## bismuth tantalate (BiTaO4) (space group Pnna)
HSE06 results
calculated direct gap E_g^dir: 4.57 eV
calculated fundamental gap including spin–orbit effects: 4.26 eV
density: 9.04 g/cm³
energy relative to competing phases: -34 meV atom⁻¹
experimental value: BiTaO4 (P-1): band gap = 2.77 eV (powder, UV-visible diffuse reflectance); BiTaO4 (phase not stated): density = 9.149 g/cm³ (from XRD lattice parameters); BiTaO4 (P-1): band gap = 3.06 eV (powder, UV-vis diffuse reflectance)

## HfZn (112) surface (space group Cmcm)
PBEsol results
specific surface energy: 1.99 J/m²

## boron suboxide (B6O) (space group R-3m)
the study of doping limits (r2SCAN, against HSE06's band edges) results
upper limit of the Fermi level under n-type doping, measured down from the CBM: -1.13 eV
p-type pinning energy relative to the VBM: -1.18 eV
lower of the n-type and p-type doping limits: -1.18 eV

## Ba4SiN4 (space group P-43n)
HSE06 results
calculated band gap: 2.23 eV

## Cu21W11Se4S40 (space group C2)
r²SCAN results
enthalpy of formation: -0.52 eV atom⁻¹

## Ba4Rh6O19 (111) surface (space group I23)
r²SCAN results
specific surface energy: 0.89 J/m²

## Cs2PbTe2 (space group Ibam)
r²SCAN results
magnetization M: 0.00 μ_B/atom

## CsMn6Ir4As2 (space group I4/mmm)
r²SCAN results
modulus of elasticity in shear: 56 GPa
E: 134 GPa